[time-dependent LDA] Li3PS4 (space group I-42m, No. 121): position of the main maximum of −Im(1/ε) in TD-DFT = 18.5 eV
[DFT (r2SCAN)] ZrTiGeO6 (space group P312, No. 149) (remark: without LO-TO splitting): highest phonon wavenumber at q = 0 (without LO–TO splitting) = 753 1/cm
[DFT-PBEsol] LuMgPd2 (space group Fm-3m, No. 225): cell volume per atom = 18 Å^3/atom
[hybrid DFT (HSE06)] RaHfS3 (space group P63/mmc, No. 194): theoretical band gap E_g = 1.0 eV
[r2SCAN+rVV10] SbBr3 (space group Pnma, No. 62): mass density = 4.51 g cm⁻³, cohesive energy E_c = 2.47 eV atom⁻¹; vs measured: SbBr3 (phase not stated): density = 4.35 g/cm³ (298 K), cohesive energy = 2.25 eV per atom (heats of formation)
[hybrid DFT (HSE06)] BaYCuS3 (space group Cmcm, No. 63): ΔH_f = -1.9 eV atom⁻¹
[GW (G0W0@r2SCAN)] gamma-GaSe (space group R3m, No. 160), start: r²SCAN: theoretical band gap E_g = 2.0 eV; vs measured: band gap = 2.1 eV (Photoluminescence)
[r2SCAN+rVV10] BaPbSb (space group R-3m, No. 166): mass density = 6.04 g cm⁻³, decomposition energy ΔE_d (compound minus competing phases) = 269 meV/atom, cohesive energy E_c = 3.27 eV atom⁻¹, DOS at the Fermi level = 0.94 per eV per atom